First-principles data

Q: What does r²SCAN+rVV10 give for TaGe2 (Fddd)?
A: The cell volume per atom is 16.0 Å³/atom.
In the lab, TaGe2 (P6222) shows a volume of 15.79 Å³/atom (diffraction).